SCAN predicts that MgZn3O4 [Amm2] has an electron effective mass of 0.25 m₀. MACE-MPA-0 (machine-learned potential) predicts that ordered AlAs$_{0.5}$Sb$_{0.5}$ [No. 115] (+2% biaxial strain in (001), no Poisson relaxation) has a min. optical phonon freq. at Γ (imag. as negative) of 83.75 1/cm. r2SCAN gives AlGa$_{3}$N$_{3}$As [No. 8] a ⟨d⟩ from the N site to its 4 NNs of 1.999 Å. PBE+D3(BJ) predicts that ZnAl$_{2}$SnO$_{6}$ [No. 164] (+2% isotropic strain within the (0001) plane) has an E$_{strain}$ of 7.591 meV/atom and a mean in-plane normal stress in the tension-positive convention of 5.048 GPa. PBE gives Y$_{9}$Sc$_{2}$InN$_{12}$ [No. 12] (uniaxial strain ε = +1% along [001]) an a of 5.913 Å, a b of 10.24 Å, a lattice parameter c of 11.39 Å, a volumetric mass density of 5.734 g/cm³, a nearest-neighbor distance averaged over all atoms of 2.382 Å and a shortest bond length from In to its first coordination sphere of 2.428 Å. PBE gives MoP$_{2}$ [No. 12] a V/N of 15 Å³/atom. Experimentally, unstrained AgAlO2 (3-layer polytype, R-3m) has a highest zone-centre phonon of 711 cm⁻¹ (powder, Raman). PBEsol predicts that β-AgAlO$_{2}$ (-2.4% isotropic strain within the (010) plane) (remark: without LO-TO splitting) has a maximum zone-center phonon frequency (no LO-TO splitting) of 874 1/cm. MACE-MPA-0 (machine-learned potential) gives Pb$_{2}$SnHfO$_{6}$ [No. 123] a formation enthalpy of -2.1 eV/atom. PBEsol gives ordered Zn$_{2}$Sn$_{0.5}$Si$_{0.5}$O$_{4}$ [No. 12] a computed energy band gap of 1.3 eV. HSE06@PBE predicts that ordered Si$_{2.5}$Ge$_{0.5}$N$_{4}$ [No. 9] (uniaxial strain ε = -2.4% along [100]) has a computed minimum vertical band gap of 5.945 eV. PBEsol gives HfZr$_{2}$N$_{3}$ [No. 164] (uniaxial strain ε = -2.4% along [11-20]) a V/N of 12 Å³/atom. In the lab, Y2Zr2O7 (Fm-3m) shows a formation enthalpy of -985.18 kcal/mol (298 K). SevenNet-0 (machine-learned potential) gives pyrochlore Y$_{2}$Zr$_{2}$O$_{7}$ a formation enthalpy of -3.4 eV/atom. PBE+U predicts that Rb3CdNi2F9 [P4/mmm] has a V/N of 16 Å³/atom. SevenNet-0 (machine-learned potential) gives Zn2SeTe [P3m1] an elastic tensor component C$_{44}$ of 11.51 GPa. LAK gives a sheet of SnGePCl a CBM depth below vacuum of 4.1 eV. PET-OMat-S (machine-learned potential) predicts that ZrCoNiSi2 [I-4m2] (remark: without LO-TO splitting) has a maximum zone-center phonon frequency (no LO-TO splitting) of 483 1/cm. PBEsol gives NiSi [No. 65] (keeping the TiSi lattice) a nearest-neighbor distance averaged over all atoms of 2.618 Å and a ⟨d⟩ from the Ni site to its 12 NNs of 2.721 Å. PBEsol+D3(BJ) predicts that AgLiBi$_{2}$O$_{6}$ [No. 146] (keeping the NaLiBi$_{2}$O$_{6}$ lattice) has a computed energy band gap of 0.0 eV. PBE gives CoAg [No. 187] (without spin polarization) a computed energy band gap of 0.0 eV. TPSS gives LaRu$_{3}$Pb$_{2}$ [No. 191] (pressurized to 3 GPa) a magnetic moment per atom of 0.1 μB per atom. r2SCAN gives a 2D sheet of PbI$_{2}$ a CBM depth below vacuum of 3.8 eV. Measurements on unstrained As2Te3 (C2/m) find a band gap of 1.0 eV (298 K). HSE06@PBE gives As$_{2}$Te$_{3}$ [No. 12] (uniaxial strain ε = -0.8% along [100]) a computed energy band gap of 0.5 eV. r2SCAN gives ordered Sn$_{0.5}$Ge$_{0.25}$Si$_{0.25}$O$_{2}$ [No. 35] a compression modulus of 235 GPa. revPBE gives a 2D sheet of ZnCl$_{2}$ (in-plane ε$_{xx}$ = ε$_{yy}$ = -1%) a computed energy band gap of 4.7 eV.